Calculated properties

r²SCAN+D3(BJ)-ATM run on Na2YBiTe4 (P2/m) (remark: doubtful) finished: me* = 0.22 m₀
r2SCAN run on FeAu2Cu (P4/mmm) finished: DOS near EF (about ±0.2 eV) = 0.507 states/eV per atom, mean Fermi velocity ⟨vF⟩ = 6.177 10⁵ m/s, electron spin polarization in an energy window around EF = -46.71 %, maximum spin magnetic moment on a single atom = 3.267 Bohr magnetons
rVV10 run on Pb3Bi2Se6 (R-3m) finished: hole effective mass mh* harmonically averaged over directions = 0.172 m₀, GH = 24.17 GPa, Young's modulus (Voigt–Reuss–Hill average) = 61.06 GPa, second-order elastic constant C11 = 81.67 GPa, second-order elastic constant C12 = 24.29 GPa
r2SCAN run on Hf2Nb2N3 (I4/mmm) finished: DOS near EF (about ±0.2 eV) = 0.415 states/eV per atom
PBEsol run on Sc3CPb (Pm-3m) finished: DOS near EF (about ±0.2 eV) = 0.504 states/eV per atom, GH = 82.87 GPa, Young's modulus (Voigt–Reuss–Hill average) = 196.8 GPa, second-order elastic constant C11 = 229.8 GPa, second-order elastic constant C12 = 42.61 GPa, second-order elastic constant C44 = 76.40 GPa
r2SCAN run on YTi5Al4 (P4/mmm), on the lattice of YSc5Al4 finished: avg. NN distance rNN = 2.938 Å, mean radius of the first coordination shell around the titanium site = 2.894 Å
HSE06+D3(BJ) run on tungsten sulfide tetrachloride (P-1), 2 GPa (remark: without LO-TO splitting) finished: ω_max(Γ) = 597 cm⁻¹
PET-OMat-S (machine-learned potential) run on Sb2GaP3 (R3), lattice parameters set to In2GaP3 values (remark: without LO-TO splitting) finished: ω_max(Γ) = 359 cm⁻¹
r2SCAN run on Ta5Co (P4/mmm) finished: unit-cell edge length a = 3.211 Å, lattice parameter c = 9.716 Å, calculated density = 15.98 g cm⁻³, avg. NN distance rNN = 2.768 Å, mean Co–neighbor distance (8 nearest neighbors) = 2.705 Å
PBEsol run on Zr3V2NbN6 (P3m1) finished: compression modulus = 292 GPa
SCAN run on MgAuAgIn (F-43m) finished: formation energy per atom = -0.39 eV/atom
PBEsol run on Zr2TiAu (P42/mmc) finished: atomic volume = 18.9 A^3/atom
PBEsol run on Nb2PdSi2 (Immm), uniaxial strain ε = +1.5% along [100] finished: atomic volume = 15.1 A^3/atom
HSE06+D3(BJ) run on NbSnS2Se2 (P-6m2), 0.5 GPa (remark: without LO-TO splitting) finished: ω_max(Γ) = 385 cm⁻¹
PBEsol run on TiSn (I4/mmm) finished: atomic volume = 21.0 A^3/atom
optB88-vdW run on MgPbF6 (Fm-3m) finished: atomic volume = 17.3 A^3/atom [observed: MgPbF6 (R-3): volume = 13.88 Å³/atom (diffraction)]
PBEsol run on Ga3AlAs4 (Amm2) finished: softest optical mode frequency at q = 0 (negative if unstable) = 57.44 cm⁻¹, average κL at 300 K = 28.81 W m-1 K-1, direction-averaged lattice contribution to the thermal conductivity at 300 K with every element isotopically pure = 29.23 W m-1 K-1
AM05 run on AgZr4InC2 (P-6m2) finished: DOS near EF (about ±0.2 eV) = 0.603 states/eV per atom
PBEsol run on Pb5S2Te3 (C2/m) (remark: doubtful: it relaxed to a cell whose proportions differ from the given one's by over 8%) finished: atomic volume = 30.1 A^3/atom
r2SCAN run on BaSiN2 (I-42d), +0.8% biaxial strain parallel to (110) finished: unit-cell edge length a = 5.522 Å, lattice parameter c = 7.626 Å, calculated density = 5.527 g cm⁻³, avg. NN distance rNN = 2.013 Å, shortest Ba nearest-neighbour distance = 2.814 Å, distance from Ba to its farthest first-shell neighbor = 2.839 Å
BEEF-vdW run on GaB2N2As (P3m1) finished: calculated bandgap = 0.00 eV
HSE06 run on MgRuAs (P4/nmm) finished: atomic volume = 16.8 A^3/atom
PBEsol run on Cu2SnSb (R3m) finished: formation energy per atom = 0.12 eV/atom
PBEsol run on AuCu3In2 (Amm2) finished: atomic volume = 15.6 A^3/atom
PBEsol run on RbKPtF6 (P312) finished: atomic volume = 20.3 A^3/atom
r2SCAN run on WAlO4 (Cmmm), +1.2% biaxial strain parallel to (010) finished: DOS near EF (about ±0.2 eV) = 0.163 states/eV per atom, elastic strain energy = 5.306 meV atom⁻¹, average in-plane stress (σxx + σyy)/2 (tensile > 0) = 7.012 GPa
PBEsol run on TaZr2Si3C6 (P3m1) finished: formation energy per atom = 0.01 eV/atom
HLE16 run on Cd4S3Te (P3m1) finished: hole effective mass mh* harmonically averaged over directions = 0.489 m₀
optB86b-vdW+SOC run on Hf2CrN (R-3m) finished: DOS near EF (about ±0.2 eV) = 1.013 states/eV per atom, maximum spin magnetic moment on a single atom = 2.583 Bohr magnetons, maximum on-site orbital magnetic moment (absolute value) = 0.045 Bohr magnetons
PET-OMAD-S (machine-learned potential) run on C2GeSi7 (Imm2) finished: atomic volume = 16.0 A^3/atom
r²SCAN+D3(BJ) run on CaSbS2Br (C2/m) finished: me* = 0.41 m₀
LDA run on ZnHfN2 (I4_1/amd) finished: calculated lowest direct bandgap = 1.672 eV